Computed values

| crystal | space group | functional | E_f [eV per atom] | measured |
|---|---|---|---|---|
| ScGaO3 | R-3 | DFT-PBE | -2.6 | - |
| RbCrCl3 | P4/mbm | r²SCAN+U+rVV10 | -1.8 | - |
| Ba2Pd4Ag3In3 | Pmm2 | DFT (r2SCAN) | -0.5 | - |
| Al2(CN2)3 | R-3c | DFT (r2SCAN) | -0.5 | - |
| Rb4CdBr6 | R-3c | r²SCAN+rVV10 | -1.8 | formation enthalpy = -1920 kJ/mol (by solution calorimetry) |
| CuZn2GaTe4 | I-42m | r²SCANh | -0.5 | - |
| Na4AgHg2Cd | P-4m2 | DFT (r2SCAN) | -0.1 | - |
| CsVF3 | P63/mmc | PBE+U | -3.0 | - |